ordered Ba0.5Sr0.5As2O6 (P2/m, #10) was studied in DFT (r2SCAN), where its theoretical band-gap energy equals 3.9 eV.
Within DFT (PBEsol), CoAuIn3 (P3m1) is found to have a theoretical band-gap energy of 0.0 eV.
Within rSCAN, HCoSe2 (Cmcm, #63) (pressure: 10 GPa) is found to have a theoretical band-gap energy of 0.0 eV.
Within HSE06@PBE, potassium fluoride (KF) (Fm-3m, #225) is found to have a theoretical band-gap energy of 8.1 eV. In experiments on it, the band gap is 11.0 eV (NaCl structure, approximate value).
Ti4Cr3N7 (C2/m, #12) (keeping the Zr4Cr3N7 lattice) was studied in DFT (PBEsol), where its theoretical band-gap energy equals 0.0 eV.
Within HSE06@PBE, PbSnSe2 (R3m) is found to have a theoretical band-gap energy of 0.5 eV.
La2GaScO6 (P4/mmm) (at 5 GPa) was studied in DFT (r2SCAN), where its theoretical band-gap energy equals 3.4 eV.
AgLi3H8N4 (I-4, #82) was studied in HSE06@PBE, where its theoretical band-gap energy equals 3.2 eV.
Ga2AlN3 (P3m1, #156) (biaxially strained by +1.5% in the (0001) plane) was studied in GLLB-SC, where its theoretical band-gap energy equals 3.6 eV. As measured, Ga2AlN3 (alloy, P63mc) has a band gap of 4.09 eV (film, photoluminescence peak).
LaScTa2O8 (P2, #3) was studied in PBE0, where its theoretical band-gap energy equals 6.3 eV.
Sn2OF2 (C2/m, #12) (biaxially strained by +1% in the (001) plane) was studied in HSE06@PBE (remark: doubtful: the k-points may have missed a band edge, or a crossing of bands), where its theoretical band-gap energy equals 3.3 eV.
Cd2AsCl (P3m1, #156) (uniaxial [0001] strain of +2%) was studied in B3LYP, where its theoretical band-gap energy equals 0.0 eV.
Ni4AuCuSn2 (Amm2, #38) (uniaxial [100] strain of -1%) was studied in DFT (PBEsol), where its theoretical band-gap energy equals 0.0 eV.
Within revPBE, ordered Ta0.5Nb0.5P (Cm, #8) is found to have a theoretical band-gap energy of 0.0 eV.
YScGa4N6 (Cm, #8) was studied in GW (G₀W₀@PBEsol), where its theoretical band-gap energy equals 3.6 eV.
Within DFT (PBEsol), ScYAl2O6 (I-42m, #121) is found to have a theoretical band-gap energy of 3.0 eV.